Computed values

At the DD-PBE0 level, indium β-alumina (InAl11O17) shows a theoretical smallest direct gap of 6.070 eV.
According to DFT-LDA, VMnCoPd intermetallic [Pmmm] (remark: doubtful) has a net moment of 0.32 μB per atom.
At the GGA-PBEsol level, K4TlInCl6 (potassium thallium indium chloride) [C2/m] (+0.5% isotropic strain within the (010) plane) shows an energy relative to the unstrained cell of 0.155 meV/atom and a mean in-plane stress, positive in tension of 0.160 GPa.
According to PET-OMat-S (machine-learned potential), CdMn2GeO6 [R3] has a volume of 11.3 Å³ per atom.
According to GGA-PBEsol, Ca4As2ClI [R-3m] (R-3m order with 20% unlike pairs) has a volume of 28.4 Å³ per atom.
According to r²SCAN, Ta4V2Ge5 (tantalum vanadium germanide) [Ibam] has an energy of formation of -0.35 eV per atom.
At the DFT-LDA level, L12 TiCo3 [Pm-3m] (-1.5% isotropic strain within the (110) plane) shows a net moment of 0.00 μB per atom.
At the HSE level, CaCdNb4O12 (calcium cadmium niobium oxide) [C2/m] (uniaxially strained by -1.5% along [010]) shows a theoretical smallest direct gap of 4.898 eV, an energy relative to the unstrained cell of 1.806 meV/atom and a uniaxial stress, positive in tension of -2.833 GPa.
According to HSE, CsGdSeS [P2/m] has a theoretical band gap of 2.53 eV.
According to DD-r2SCANH, Y3ScO6 (yttrium scandium oxide) [R-3] has a theoretical band gap of 7.18 eV.
According to HSE, palmierite-type Ba3Nb2O8 [R-3m] has a lattice constant a of 6.093 Å, a lattice constant c of 21.18 Å, a density of 5.308 g/cm³ and a mean distance to the nearest neighbour of 2.019 Å. As measured, it has a = 6.048, c = 21.289 Å (diffraction).
According to revTPSS, Mn2Ga5 [P4/mbm] (at 12 GPa) has a density of states within about 0.4 eV of the Fermi level of 0.421 states/eV per atom, a spin polarisation near the Fermi level of -23.53 % and a largest spin moment on one atom of 2.077 μB. Measurements on Mn2Ga5 (P4/mbm) at ambient pressure find an ordered moment of 1.777 μB (for Mn, neutron diffraction).
At the HSE level, Ag4Sn intermetallic [C2/m] (+3.6% biaxial (100) strain at constant perpendicular cell length) shows a density of states within about 0.2 eV of the Fermi level of 0.233 states/eV per atom.
At the r²SCAN level, Pb3ZrTi2O9 (lead zirconium titanium oxide) [P4/mmm] (at 3 GPa) shows a mean electron mass of 0.77 electron masses.
According to DFT-LDA, ZnO2 [Fm-3m] (remark: doubtful: it includes the strain energy of another functional's geometry) has an energy relative to the Pa-3 structure of 576.8 meV/atom.
At the HSE level, NiPbF6 (nickel lead fluoride) [R-3] shows a largest spin moment on one atom of 1.803 μB.